Calculated properties

formula, space group, theory, formation energy per atom [eV per atom], measured
tetraindium tritelluride (In₄Te₃), Pnnm, HSEsol, -0.35, "formation enthalpy = -235.5 kJ/mol (powder, 298.15 K, bomb calorimetry of the reaction with Te to InTe)"